First-principles data

Formula  Space group  Case  Method  Remark  Volume per atom [Å^3/atom]  observed
tetragonal Ni5Cu  #123  -  DFT (r2SCAN)  -  10.7  -
ZrCoZn  Cmcm  -  hybrid DFT (HSE06)  -  15.2  -
triclinic CdGaAlSSe3  #1  biaxial ε∥ = +2%, (001) plane  HSE12  -  25.8  -
monoclinic B4N3P  #8  biaxial ε∥ = -0.5%, (001) plane  vdW-DF2  -  7.5  -
triclinic W4Mo  #2  -  vdW-DF2  -  17.0  -
rhombohedral ZnGa2Te4  #166  -  r2SCAN+D3(BJ)  -  29.7  -
orthorhombic BaSrCu3O5  #38  biaxial ε∥ = -1%, (001) plane  DFT-PBEsol  -  13.6  -
orthorhombic TiAg  #51  biaxial ε∥ = +2.4%, (010) plane  HSE03  -  17.9  unstrained TiAg (P4/mmm): volume 17.17 Å³/atom (diffraction)
Zn4STe3  P3m1  -  PBEsol+U  -  25.4  -
trigonal SrMgAg2Zn2  #164  -  r2SCAN+SOC  -  21.7  -
orthorhombic Cd2STe  #31  at a pressure of 0.5 GPa  DFT (r2SCAN)  -  29.6  -
rhombohedral NaSnSb  #160  -  vdW-DF2  doubtful: it relaxed to a cell whose proportions differ from the given one's by over 8%  35.5  -
rhombohedral NaLaTe2  #166  -  DFT-PBEsol  -  33.5  -
HfAu5  P-62m  -  rev-vdW-DF2  -  17.8  -
rhombohedral CuAgS2C2O6F6  #146  -  rVV10  -  13.6  -
rhombohedral YAl3O6  #146  -  WC  -  9.7  -